Computed values

rhombohedral Li3Fe3PdO8 (No. 166), +1.6% (0001) biaxial strain / PBEsol / spin polarization around the Fermi energy: -15.28 % / largest local spin magnetic moment μ_spin: 3.792 μ_B / strain energy: 4.130 meV/atom / mean in-plane normal stress in the tension-positive convention: 4.428 GPa
CsCl-type TlCl / PBE / calculated electronic band gap: 2.20 eV; vs measured: band gap 3.2 eV (single crystal, luminescence excitation spectra)